DFT results

germanium(II) sulfide (GeS) [Cmcm] was studied in MS2, where its theoretical band gap equals 0.50 eV. Experiment gives GeS (orthorhombic, Pnma) a band gap of 1.74 eV (4.2 K).

Co9MoTa2 [R-3m] was studied in r²SCAN, where its theoretical band gap equals 0.00 eV.

Pb3SeTe2 [C2/m] (C2/m-ordered) was studied in GGA-PBEsol, where its theoretical band gap equals 0.46 eV.

rock-salt RbH [Fm-3m] was studied in GW (G0W0 from PBE), where its theoretical band gap equals 5.12 eV. Experiment gives it a band gap of 4.91 eV (powder, optical transmission).